Computed values

compound; symmetry; system; method; remark; result; measured
intermetallic CaMg₈Pd₄; C2/m; -; r²SCAN; -; "lattice constant a 10.94 Å; lattice constant b 9.378 Å; lattice constant c 5.671 Å"; -
orthorhombic MnAl₆; -; -; r²SCAN; -; "lattice constant a 7.479 Å; lattice constant b 6.405 Å; lattice constant c 8.734 Å"; a = 7.552, b = 6.498, c = 8.87 Å (on the paper's own axes)
intermetallic MgFePd₆; P4/mmm; -; PBEsol; -; "lattice constant a 3.865 Å; lattice constant c 7.723 Å"; -
MgZn₂Se₂Te; P2₁; -; r²SCAN; -; "lattice constant a 4.178 Å; lattice constant b 6.857 Å; lattice constant c 11.03 Å"; -
intermetallic In₇Sn₅; Pmm2; Cd substituting for Sn (next to 6 In and 6 Sn), 1/15 substitution; PBEsol; doubtful: the k-mesh, or the interpolation on it, may be too coarse; "lattice constant a 3.331 Å; lattice constant b 10.16 Å; lattice constant c 9.194 Å"; -
Sc₆Al₂CN; Fm-3m; -; r²SCAN; -; lattice constant a 8.903 Å; -
Cu2B2SSe3; C2; Zn substituting for Cu, 1 in 8; r²SCAN; -; "lattice constant a 10.70 Å; lattice constant b 5.294 Å; lattice constant c 5.204 Å; mean distance from the doped site to its 4 nearest neighbours 2.405 Å; change in volume per atom 0.874 %"; -
calcium iridium indium germanide (Ca₂Ir₄InGe₃); C222; Co substituting for Ir (site 1 of 3), 1/12 substitution; r²SCAN; -; "lattice constant a 5.920 Å; lattice constant b 5.922 Å; lattice constant c 10.57 Å; mean distance from the doped site to its 4 nearest neighbours 2.397 Å; change in volume per atom -0.822 %"; -
Ruddlesden–Popper Sr₃Ti₂O₇; I4/mmm; Sn substituting for Ti, 1/8 substitution; r²SCAN; -; "lattice constant a 3.923 Å; lattice constant c 20.39 Å; mean distance from the doped site to its 6 nearest neighbours 2.024 Å; change in volume per atom 1.282 %"; -
strontium copper phosphide (SrCuP); P6₃/mmc; As substituting for P, 1/8 substitution; r²SCAN; -; "lattice constant a 4.124 Å; lattice constant c 8.526 Å; mean distance from the doped site to its 3 nearest neighbours 2.459 Å; change in volume per atom 0.976 %"; -
SiSn; Pm; As substituting for Sn (site 3 of 6), 1/12 substitution; r²SCAN; -; "lattice constant a 7.333 Å; lattice constant b 4.226 Å; lattice constant c 10.34 Å; mean distance from the doped site to its 4 nearest neighbours 2.622 Å; change in volume per atom -1.399 %"; -
intermetallic NbRh₄Al₅; P4/mmm; -; r²SCAN; -; "lattice constant a 2.959 Å; lattice constant c 15.87 Å"; -
cobalt silicide (Co₃Si); P6₃/mmc; W substituting for Si, 1/6 substitution; r²SCAN; -; "lattice constant a 4.925 Å; lattice constant c 3.938 Å; mean distance from the doped site to its 12 nearest neighbours 2.479 Å; change in volume per atom 2.113 %"; -
beryllium mercury sulfide (BeHgS₂); P-4m2; Ga substituting for Be, 1/8 substitution; r²SCAN; -; "lattice constant a 3.708 Å; lattice constant c 5.819 Å; mean distance from the doped site to its 4 nearest neighbours 2.310 Å; change in volume per atom 2.642 %"; -
SrMgAu2Ge2; C2/m; Li substituting for Au, 1 in 8; r²SCAN; -; "lattice constant a 7.619 Å; lattice constant b 4.398 Å; lattice constant c 7.647 Å; mean distance from the doped site to its 7 nearest neighbours 2.774 Å; change in volume per atom 0.816 %"; -
LaMn₂SiN; Cmcm; Fe substituting for Mn, 1/12 substitution; PBEsol; not the ground state; "lattice constant a 3.817 Å; lattice constant b 10.63 Å; lattice constant c 6.910 Å; mean distance from the doped site to its nearest neighbour 1.794 Å; change in volume per atom -0.266 %"; -
indium gallium aluminum antimonide (In₂Ga₃Al₃Sb₈); P1; Sn substituting for Sb (site 6 of 8), 1/16 substitution; r²SCAN; -; "lattice constant a 4.408 Å; lattice constant b 7.603 Å; lattice constant c 15.23 Å; mean distance from the doped site to its 4 nearest neighbours 2.674 Å; change in volume per atom -0.064 %"; -
Si₆CGe₅; Pm; Sn substituting for Ge (site 2 of 5), 1/20 substitution; r²SCAN; -; "lattice constant a 6.583 Å; lattice constant b 3.807 Å; lattice constant c 9.298 Å; mean distance from the doped site to its 4 nearest neighbours 2.521 Å; change in volume per atom 1.143 %"; -
zirconium zinc nitride (Zr₃Zn₃N); Fd-3m; Al substituting for Zn (12-fold site), 1/12 substitution; r²SCAN; -; "lattice constant a 12.10 Å; mean distance from the doped site to its 12 nearest neighbours 2.851 Å; change in volume per atom 0.381 %"; -
calcium copper arsenide (CaCuAs); P31m; -; r²SCAN; -; "lattice constant a 6.824 Å; lattice constant c 4.195 Å"; -
YSc₂CBi; P2/m; -; r²SCAN; -; "lattice constant a 4.594 Å; lattice constant b 4.595 Å; lattice constant c 4.903 Å"; -
M-type LuTaO4; C2/c; Re substituting for Lu, 12.5% Re; HSE06; -; "lattice constant a 6.894 Å; lattice constant b 10.89 Å; lattice constant c 4.988 Å; mean distance from the doped site to its 8 nearest neighbours 2.347 Å; change in volume per atom -0.478 %"; -
bismuth gallium oxide (BiGaO₃); P2₁/c; -; HSE06; -; "lattice constant a 7.267 Å; lattice constant b 5.218 Å; lattice constant c 8.829 Å; density 7.363 g/cm³; mean distance to the nearest neighbour 1.941 Å; β of the conventional cell 118.3 °"; -
BiGaSnTe; R3m; -; r2SCAN+D3(BJ); -; "lattice constant a 4.296 Å; lattice constant c 25.56 Å; density 6.401 g/cm³; mean distance to the nearest neighbour 2.705 Å; mean spacing of the layers 8.520 Å"; -